DFT results

Within rev-vdW-DF2, Au8 Cd1 Cu5 Zn2 [Cm, no. 8] (large pair separation) is found to have a DOS within ~0.4 eV of E<sub>F</sub> of 0.291 states/eV per atom.
Ca1 Cu8 Zn4 [C2/m, no. 12] was studied in DFT-LDA, where its DOS within ~0.4 eV of E<sub>F</sub> equals 0.348 states/eV per atom.
Within rev-vdW-DF2, hafnium incorporated on the calcium sublattice (HfCa) in Ca1 Ge2 Rh2 [I4/mmm, no. 139] (1-in-5 replacement) is found to have a DOS within ~0.4 eV of E<sub>F</sub> of 0.407 states/eV per atom.
Indium incorporated on the magnesium sublattice (InMg) (14-fold site) in Ca2 Mg3 Y1 [P4/mmm, no. 123] (1-in-12 replacement) was studied in r²SCAN+SOC, where its DOS within ~0.4 eV of E<sub>F</sub> equals 0.790 states/eV per atom.
Within r2SCAN meta-GGA, Hf2WSi3C6 [P3m1] is found to have a DOS within ~0.4 eV of E<sub>F</sub> of 0.187 states/eV per atom.
Within GGA-PBEsol, Ag1 Mg2 Y1 [F-43m, no. 216] is found to have a DOS within ~0.4 eV of E<sub>F</sub> of 0.600 states/eV per atom.
A neutral ruthenium vacancy (VRu) (next to 3 Ga and 6 U) in Ga1 Ru1 U1 [P31m, no. 157] (supercell size: 27 atoms) was studied in GGA-PBEsol, where its DOS within ~0.4 eV of E<sub>F</sub> equals 1.544 states/eV per atom, its spin polarization ratio near the Fermi energy equals 1.61 % and its largest local spin magnetic moment μ<sub>spin</sub> equals 0.137 μB.
a (110)-oriented Al1 N1 Y3 surface [Cmcm, no. 63] (film thickness 6.8 Å) was studied in GGA-PBEsol, where its DOS within ~0.4 eV of E<sub>F</sub> equals 0.870 states/eV per atom.
W substituting for V (next to 4 Al and 8 V) in V5Al3 [C2/m] (1 in 20) was studied in r2SCAN meta-GGA, where its DOS within ~0.4 eV of E<sub>F</sub> equals 0.772 states/eV per atom.
The neutral carbon interstitial (C<sub>i</sub>) in Al1 Y4 Zn3 [Pmmm, no. 47] (supercell size: 32 atoms) was studied in DFT-LDA, where its DOS within ~0.4 eV of E<sub>F</sub> equals 0.805 states/eV per atom.
Within DFT-LDA, a neutral aluminum vacancy (Vac<sub>Al</sub>) in Al1 V7 [Cmmm, no. 65] (supercell size: 32 atoms) is found to have a DOS within ~0.4 eV of E<sub>F</sub> of 1.286 states/eV per atom.
Within GGA-PBEsol, tin incorporated on the platinum sublattice (Sn<sub>Pt</sub>) in Pt3 V1 [Pm-3m, no. 221] (1-in-24 replacement) is found to have a DOS within ~0.4 eV of E<sub>F</sub> of 0.979 states/eV per atom, a spin polarization ratio near the Fermi energy of 71.72 %, a net spin magnetic moment per cell of 12.8 μB and a largest local spin magnetic moment μ<sub>spin</sub> of 1.631 μB.
Within HSEsol, Cr1 Ir3 [Pm-3m, no. 221] is found to have a DOS within ~0.4 eV of E<sub>F</sub> of 0.514 states/eV per atom, a spin polarization ratio near the Fermi energy of 35.77 % and a largest local spin magnetic moment μ<sub>spin</sub> of 2.866 μB.
AlB2-type CrB<sub>2</sub> was studied in GGA-PBEsol, where its DOS within ~0.4 eV of E<sub>F</sub> equals 0.750 states/eV per atom, its spin polarization ratio near the Fermi energy equals 43.52 % and its largest local spin magnetic moment μ<sub>spin</sub> equals 0.576 μB. Experiment gives it an ordered moment of 0.5 μB (for Cr, in a cycloidal order, by neutron scattering, on a very thin sample).
Within DFT-LDA, L12 TiIr<sub>3</sub> [Pm-3m, no. 221] is found to have a DOS within ~0.4 eV of E<sub>F</sub> of 0.686 states/eV per atom.
Within HSE06 hybrid DFT, palladium incorporated on the ruthenium sublattice (PdRu) (site 3 of 3) in B4 Ca2 Co1 Ru3 [P-4m2, no. 115] (1-in-12 replacement) is found to have a DOS within ~0.4 eV of E<sub>F</sub> of 0.274 states/eV per atom.